DFT results

Q: What does B1WC give for SiO2 (P6322) (remark: without LO-TO splitting)?
A: The highest-frequency Γ mode without LO–TO splitting is 1273 cm^-1.
As measured, SiO2 (P42/mnm) has a highest zone-centre phonon of 966.2 cm⁻¹ (Raman).

Task: estimate the PET-OMat-S (machine-learned potential) result for trigonal Mn5HgS2Te4 (P3m1) (remark: not the ground state; without LO-TO splitting).
Answer: highest-frequency Γ mode without LO–TO splitting 290 cm^-1

Q: What does MACE-MPA-0 (machine-learned potential) give for trigonal Sn2Ge3C (P3m1) (remark: without LO-TO splitting)?
A: The highest-frequency Γ mode without LO–TO splitting is 463 cm^-1.

Task: estimate the r²SCAN+D3(BJ) result for trigonal magnesium gallium selenide (Mg2Ga2Se5) (P-3m1) (remark: without LO-TO splitting).
Answer: highest-frequency Γ mode without LO–TO splitting 341 cm^-1

Task: estimate the HSE result for rhombohedral Sc2PC (R-3m) (remark: without LO-TO splitting).
Answer: highest-frequency Γ mode without LO–TO splitting 557 cm^-1

Task: estimate the GGA-PBEsol result for orthorhombic Mg2SiO4 (Cmc2_1) (+1.2% biaxial strain in the (001) plane) (remark: without LO-TO splitting).
Answer: highest-frequency Γ mode without LO–TO splitting 874 cm^-1
Experimentally, unstrained Mg2SiO4 (spinel, Fd-3m) has a highest zone-centre phonon of 837 cm⁻¹ (powder, micro-Raman).

Q: What does GGA-PBEsol give for monoclinic ordered K0.5Na0.5TlI2 (P2/m) (-1.5% uniaxial strain along [100]) (remark: without LO-TO splitting)?
A: The highest-frequency Γ mode without LO–TO splitting is 127 cm^-1.

Task: estimate the SOGGA result for cubic HfNi3 intermetallic (Pm-3m) (on the lattice of HfIr3) (remark: without LO-TO splitting).
Answer: highest-frequency Γ mode without LO–TO splitting 153 cm^-1

Q: What does rVV10 give for rhombohedral As2Sb2S3 (R-3m) (remark: without LO-TO splitting)?
A: The highest-frequency Γ mode without LO–TO splitting is 268 cm^-1.

Task: estimate the HSE result for tetragonal Ti2VAu intermetallic (P4_2/mmc) (remark: without LO-TO splitting).
Answer: highest-frequency Γ mode without LO–TO splitting 373 cm^-1

Q: What does r²SCAN give for tetragonal WRu5Al4 intermetallic (P4/mmm) (remark: without LO-TO splitting)?
A: The highest-frequency Γ mode without LO–TO splitting is 343 cm^-1.

Task: estimate the HSE03+SOC result for Rb4SSe (P4/mmm) (remark: without LO-TO splitting).
Answer: highest-frequency Γ mode without LO–TO splitting 155 cm^-1

Task: estimate the HSE result for SrPbP (P4/nmm) (at 4.5 GPa) (remark: without LO-TO splitting).
Answer: highest-frequency Γ mode without LO–TO splitting 353 cm^-1

Q: What does GGA-PBEsol give for tetragonal CuAuSn intermetallic (I4/mmm) (+0.5% biaxial strain in the (001) plane) (remark: without LO-TO splitting)?
A: The highest-frequency Γ mode without LO–TO splitting is 182 cm^-1.

Task: estimate the LDA result for Al3BN4 (P-43m) (remark: without LO-TO splitting).
Answer: highest-frequency Γ mode without LO–TO splitting 774 cm^-1

Q: What does PET-OMat-S (machine-learned potential) give for rhombohedral ordered CdIn0.5Al1.5O4 (R-3m) (remark: without LO-TO splitting)?
A: The highest-frequency Γ mode without LO–TO splitting is 682 cm^-1.

Q: What does GGA-PBEsol give for orthorhombic strontium lanthanum silver selenide (SrLaAgSe3) (Cmcm) (remark: without LO-TO splitting)?
A: The highest-frequency Γ mode without LO–TO splitting is 177 cm^-1.

Q: What does LDA give for tetragonal HgAt2 (P4_2/nmc) (remark: without LO-TO splitting)?
A: The highest-frequency Γ mode without LO–TO splitting is 123 cm^-1.

Q: What does PET-OMAD-S (machine-learned potential) give for tetragonal ZrOSe (P4/nmm) (remark: without LO-TO splitting)?
A: The highest-frequency Γ mode without LO–TO splitting is 529 cm^-1.

Task: estimate the EAM (force field) result for MoPd3 (I4/mmm) (remark: without LO-TO splitting).
Answer: highest-frequency Γ mode without LO–TO splitting 202 cm^-1

Q: What does HISS give for rhombohedral silver copper fluoride (AgCuF6) (R-3) (remark: without LO-TO splitting)?
A: The highest-frequency Γ mode without LO–TO splitting is 612 cm^-1.

Q: What does GGA-PBEsol give for ZrTiCu (Imma) (remark: without LO-TO splitting)?
A: The highest-frequency Γ mode without LO–TO splitting is 275 cm^-1.

Task: estimate the r²SCAN result for GaAlSb2 (P-4m2) (remark: without LO-TO splitting).
Answer: highest-frequency Γ mode without LO–TO splitting 330 cm^-1

Q: What does HSE give for NiCoO2 (R-3m) (remark: without LO-TO splitting)?
A: The highest-frequency Γ mode without LO–TO splitting is 787 cm^-1.